Calculated properties

Measurements on C22F14 (P21/c) find a = 15.51, b = 4.49, c = 11.449 Å (single crystal, single-crystal diffraction, on the paper's own axes). C22F14 (P21/c) (-3% biaxial strain in the (010) plane) was studied in HSE06+D3, where its lattice constant a equals 14.95 Å, its b-axis length equals 4.770 Å, its c equals 11.25 Å, its ρ equals 2.197 g/cm³, its mean distance to the closest neighbouring atom equals 1.345 Å and its minimum distance from F to its nearest neighbors equals 1.325 Å. Within DFT (r2SCAN), Cd6HgS3Te4 (R3m) is found to have a lattice constant a of 4.435 Å, a c of 76.11 Å, a ρ of 5.693 g/cm³ and a mean distance to the closest neighbouring atom of 2.665 Å. Within DFT (r2SCAN), Nb$_{3}$Ta$_{3}$W$_{2}$ (Imm2, No. 44) (external pressure of 4 GPa) is found to have a lattice constant a of 3.233 Å, a b-axis length of 4.622 Å, a c of 18.32 Å, a ρ of 14.43 g/cm³, a mean distance to the closest neighbouring atom of 2.779 Å and a minimum distance from Ta to its nearest neighbors of 2.803 Å. As measured, unstrained Ir3Mo (P63/mmc) has a = 5.487, c = 4.385 Å (diffraction). Ir$_{3}$Mo (P6$_{3}$/mmc, No. 194) (under biaxial strain of -1% in the (0001) plane) was studied in DFT (r2SCAN), where its lattice constant a equals 5.457 Å, its c equals 4.423 Å, its ρ equals 19.58 g/cm³, its mean distance to the closest neighbouring atom equals 2.714 Å, its minimum distance from Mo to its nearest neighbors equals 2.717 Å and its distance from Mo to its farthest first-shell neighbor equals 2.729 Å.